First-principles data

PBE+D3(BJ) run on trigonal TiSn2S6 (P-3m1), -1.2% biaxial strain in the (0001) plane (remark: doubtful) finished: electron effective mass m* = 0.86 m₀
PBE+D3(BJ) run on monoclinic bismuth monoselenide (P21/c) finished: K0 = 32 GPa
PET-MAD-S 1.6 (machine-learned potential) run on Ti4Al2CN (P-3m1) finished: volume per atom = 13.5 Å^3/atom
PBE+D3(BJ) run on rhombohedral In4Se3S (R3m), at 2 GPa finished: volume per atom = 27.0 Å^3/atom
PET-OMat-S (machine-learned potential) run on rhombohedral antimony, +3.6% biaxial strain in the (0001) plane, other dimensions held finished: energy difference ΔE with respect to the unstrained lattice = 25.34 meV/atom, mean in-plane stress σ∥ (positive = tensile) = 3.148 GPa
DFT-LDA run on NbMoS4, 2D form finished: workfunction = 6.22 eV
PBE+D4 run on In4TeSSe2, sheet (remark: doubtful) finished: E_vac − E_VBM = 5.75 eV
r2SCAN meta-GGA run on monoclinic Ge5Se4Te (C2/m), at 1 GPa (remark: doubtful) finished: shortest bond length from Ge to its first coordination sphere = 2.712 Å, longest Ge bond length in the first coordination shell = 2.928 Å
DFT (PBE) run on monoclinic YScSi2O7 (C2/m), C2 order with 67% unlike pairs finished: electron effective mass m* = 2.14 m₀
PET-OMat-S (machine-learned potential) run on NiSnV2O8 (C2/m) (remark: without LO-TO splitting) finished: highest-frequency Γ mode without LO–TO splitting = 948 cm^-1
PET-OMAD-S (machine-learned potential) run on monoclinic Pd2PtCo3O6 (C2/m), -0.75% biaxial strain in the (010) plane finished: volume per atom = 10.0 Å^3/atom
optB88-vdW run on trigonal WSSe (P-3m1), -0.75% uniaxial strain along [11-20] (remark: without LO-TO splitting) finished: highest-frequency Γ mode without LO–TO splitting = 414 cm^-1; vs experiment: WSSe (Janus 2H-type monolayer, P3m1): highest zone-centre phonon 423 cm⁻¹ (monolayer, 10 K, Raman)
rSCAN run on half-Heusler TiPtSn finished: volume per atom = 19.7 Å^3/atom; vs experiment: volume 19.48 Å³/atom (diffraction)
GFN1-xTB (tight binding) run on orthorhombic SnSi2Ge3 (Imm2) finished: Voigt–Reuss–Hill shear modulus = 33.68 GPa, modulus of elasticity (Hill average) = 87.86 GPa, Poisson's ratio νH in the Hill approximation = 0.304, empirical-model Hv = 5.086 GPa, aggregate compressional wave velocity VP = 5.187 km s⁻¹, transverse elastic wave velocity in the polycrystal = 2.751 km s⁻¹
r2SCAN meta-GGA run on tetragonal ThRu2Ge2 (I4/mmm), +0.8% uniaxial strain along [110] finished: mean strain normal to the load axis = -0.205 %
PET-OMat-S (machine-learned potential) run on Ti2CSn MAX phase (P63/mmc) finished: volume per atom = 15.1 Å^3/atom